pyrite-type SiN2 by DFT-HSE06 -> cell volume per atom 7 Å³/atom
lead tetragermanate (PbGe4O9) in P-6c2 by DFT-PBEsol -> cell volume per atom 14 Å³/atom; vs experimental value: PbGe4O9 (C2): volume = 12.59 Å³/atom (diffraction)
IrCoRh2Mn2Si2 in P-4m2 by DFT-r2SCAN -> cell volume per atom 13 Å³/atom
VZr2C in P63/mmc by r²SCAN+D3(BJ)-ATM -> cell volume per atom 16 Å³/atom
PdLiH in P4/mmm by DFT-r2SCAN -> cell volume per atom 10 Å³/atom
hexagonal cesium vanadium trichloride in P63/mmc by PET-OMat-S+D3(BJ) (machine-learned potential) (remark: not the ground state) -> cell volume per atom 28 Å³/atom; vs experimental value: volume = 27.28 Å³/atom (diffraction)
SrSeV2O8 in C2/m by DFT-r2SCAN -> cell volume per atom 15 Å³/atom
Rb4InGa5 in Imm2 by DFT-r2SCAN -> cell volume per atom 31 Å³/atom